First-principles data

1. Mg2O7Zn5 (space group Cm, #8): DFT-PBE calculated direct band gap 1.294 eV
2. PbBr2 (space group P42/mnm): DFT-PBE calculated direct band gap 2.669 eV [experiment: PbBr2 (Pnma): band gap 4.23 eV (from exciton spectrum)]
3. hafnium(IV) silicate (space group Imm2, #44), lattice parameters set to GeSiO4 values: HSEsol calculated direct band gap 6.052 eV
4. magnesium tin nitride (space group P3m1, #156): DFT-HSE06 calculated direct band gap 0.728 eV [experiment: MgSnN2 (alloy, Fm-3m): band gap 2.3 eV]
5. La2Se2HI (space group Pmm2), +1% biaxial strain in the (100) plane: HSE06@PBE calculated direct band gap 1.329 eV
6. thorium oxide sulfide (space group P4/nmm, #129): DFT (LDA) calculated direct band gap 0.845 eV [experiment: band gap 2.22 eV (single crystal, single-crystal optical absorption)]
7. ordered CaZr0.5Ti0.5O3 (space group Fm-3m, #225): SCAN calculated direct band gap 2.953 eV
8. La3O6Y (space group R-3, #148): revPBE calculated direct band gap 4.024 eV
9. SrCaTi2O6 (space group I-42m): BLYP calculated direct band gap 2.242 eV
10. ordered Sr0.5Ca0.5O (space group P-6m2, #187), lattice parameters set to BaCaO2 values: GW (G0W0@PBE) calculated direct band gap 4.129 eV
11. 2H-Si0.5Ge0.5: MS2 calculated direct band gap 1.029 eV
12. low quartz (silicon(IV) oxide): GW (G0W0@PBEsol) calculated direct band gap 9.070 eV [experiment: SiO2 (P42/mnm): optical gap 8.75 eV (single crystal, 290 K, optical absorption threshold)]
13. ordered W0.75Mo0.25Se1.25Te0.75 (space group P3m1, #156), ε_biax = -1.5% in the (0001) plane, all other strains zero: PW91 calculated direct band gap 0.374 eV
14. ordered Hf0.5Zr0.5S2 (space group P2_1/m, #11): LDA (VWN) calculated direct band gap 0.926 eV
15. antifluorite potassium chloroplatinate: TASK calculated direct band gap 2.360 eV
16. ordered ZrS1.75Se0.25 (space group R3m, #160): DFT-r2SCAN calculated direct band gap 0.668 eV
17. Zn4SSe3 (space group Pm): DFT-PBE calculated direct band gap 1.242 eV
18. ordered Hf0.5Zr0.5S0.75Se1.25 (space group P3m1, #156): HSE06@PBE calculated direct band gap 1.918 eV
19. GeSiO4 (space group I-4), -1% biaxial strain in the (001) plane: optB88-vdW calculated direct band gap 4.650 eV
20. Na3S3SbSe (space group R3m, #160), (0001) in-plane biaxial strain of -0.75%: mBJ calculated direct band gap 2.635 eV
21. ordered AgAl0.5Ga0.5Te2 (space group I-4, #82): HSE06@PBE calculated direct band gap 1.497 eV
22. In3O14Si2Sr3Ta (space group P321, #150): DFT-HSE06 calculated direct band gap 4.742 eV
23. ordered Al0.75In0.25N (space group Cmmm, #65): DFT (LDA) calculated direct band gap 3.221 eV
24. AgBrClNa (space group R3m, #160), ε_biax = +3% in the (0001) plane, all other strains zero: HSE06@PBE calculated direct band gap 3.534 eV